compound	space group	case	functional	remark	result	measured
CuInSe2	P-4m2	-3% biaxial strain in the (001) plane	rSCAN	-	E_strain 9.513 meV per atom; average in-plane stress (tensile positive) -2.146 GPa	-
ordered ZnS0.25Se0.75	No. 156	at 6 GPa	Stillinger-Weber (force field)	-	lowest zone-center optical phonon frequency (negative if imaginary) 60.11 cm-1	-
CaAl2Si2O8	No. 147	-	PET-OMAD-S (machine-learned potential)	without LO-TO splitting	maximum zone-center phonon frequency (no LO-TO splitting) 1146 cm-1	-
In5N2PSbAs	Cm	-	rev-vdW-DF2	-	density of states N(E) averaged over approximately E_F ± 0.4 eV 0.156 states/eV per atom; In5N2PAs2–In5N2PSb2 mixing energy (Cm endmembers as reference) -1.734 meV per atom	-
LaMoN2	P4/mmm	-	PET-OMat-S (machine-learned potential)	-	elastic stiffness coefficient c44 90.83 GPa; VRH Poisson's ratio 0.234; isotropic aggregate V_P 6.584 km s⁻¹; transverse elastic wave velocity in the polycrystal 3.880 km s⁻¹; elastic-constant Debye temperature T_D 526.6 K	-
ordered Na0.5Li0.5AuF4	No. 12	+3.6% biaxial strain in the (001) plane	PBEsol	-	mean atomic volume 15 Å³ per atom	-
BaNiF6 (barium nickel fluoride)	No. 166	+2% uniaxial strain along [1-100], other dimensions held	HSE06	-	calculated direct band gap 3.900 eV	-
PbSi6C	P3m1	-	PBEsol	-	mean atomic volume 18 Å³ per atom	-
EuZn intermetallic	No. 123	-	PBEsol	-	mean atomic volume 24 Å³ per atom	EuZn (Pm-3m): volume = 27.61 Å³/atom (diffraction)
TaPt intermetallic	No. 38	-	MACE-MPA-0 (machine-learned potential)	-	enthalpy of formation -0.5 eV atom⁻¹	-
Cu2MgSiO4	No. 12	-	PBEsol	without LO-TO splitting	maximum zone-center phonon frequency (no LO-TO splitting) 768 cm-1	-
AgTlTe (silver thallium telluride)	No. 62	-0.8% biaxial strain in the (001) plane	PBEsol	without LO-TO splitting	maximum zone-center phonon frequency (no LO-TO splitting) 142 cm-1	-
Cs2AgBiCl6 double perovskite	-	-0.8% biaxial strain in the (001) plane	mBEEF	-	E_strain 0.559 meV per atom; average in-plane stress (tensile positive) -0.275 GPa	-
ordered Mg0.75Zn0.25O	No. 47	+2.4% biaxial strain in the (001) plane	HSE06+BSE	-	refractive index at 589 nm including excitonic effects 1.945	-
GaAsSSe3	No. 1	-	PBEsol	-	enthalpy of formation -0.2 eV atom⁻¹	-
ordered ZnS0.5Se0.5	No. 122	+1% biaxial strain in the (110) plane	r²SCAN	-	mean atomic volume 21 Å³ per atom	-
Nb6PtSn intermetallic	No. 200	-	PBEsol	-	mean atomic volume 18 Å³ per atom	-
ordered CdS0.25Se0.5Te0.25	No. 160	-	LDA	-	enthalpy of formation -0.5 eV atom⁻¹	-
NbVAl intermetallic	No. 74	-	r²SCAN	-	density of states N(E) averaged over approximately E_F ± 0.2 eV 0.835 states/eV per atom; isotropically averaged Drude plasma energy 3.826 eV; ρ × λ (directional average) 11.71 10⁻¹⁶ Ω m²	-
RhIn2 intermetallic	No. 123	-	HSE06	doubtful: it includes the strain energy of another functional's geometry	enthalpy of formation -0.5 eV atom⁻¹	-
BaAuZn2Si (barium gold zinc silicide)	No. 107	-	r²SCAN	-	mean atomic volume 21 Å³ per atom	-
ordered AgBS0.5Se1.5	No. 5	-	r²SCAN	doubtful	reciprocal of the direction-averaged inverse hole effective mass 0.367 m0	-
ordered In1.5Ga0.5NAs	No. 156	-	r²SCAN	-	mean atomic volume 20 Å³ per atom	-
MgZn5Te6	P3m1	-	WC	doubtful: it includes the strain energy of another functional's geometry	enthalpy of formation -0.5 eV atom⁻¹	-
ordered PtS0.5Se0.5	No. 115	-3% uniaxial strain along [110]	r2SCANh	-	calculated VBM–CBM gap 1.2 eV	-
Ru2C (ruthenium carbide)	No. 58	-	r2SCAN+SOC	-	density of states N(E) averaged over approximately E_F ± 0.4 eV 0.916 states/eV per atom	-
La4SnGe3	Cm	-1% biaxial strain in the (010) plane	SCAN	-	density of states N(E) averaged over approximately E_F ± 0.2 eV 0.794 states/eV per atom	-
YRu2Si2 (yttrium ruthenium silicide)	No. 69	-	PBEsol	doubtful: it relaxed to a cell whose proportions differ from the given one's by over 8%	density of states N(E) averaged over approximately E_F ± 0.4 eV 0.503 states/eV per atom; highest Gamma-point phonon wavenumber of the calculated cell 401.2 cm-1	-
Pd3Cu	Pm-3m	-	HSE06	-	density of states N(E) averaged over approximately E_F ± 0.2 eV 0.688 states/eV per atom	-
Sr3MgO	Pm-3m	-	MS0	-	density of states N(E) averaged over approximately E_F ± 0.2 eV 0.612 states/eV per atom	-
Mo3Ni intermetallic	No. 223	-	HISS	-	calculated VBM–CBM gap 0.0 eV	-
GaAl2P3 (gallium aluminum phosphide)	No. 44	+2% uniaxial strain along [100]	PBEsol	-	static dielectric constant 11	-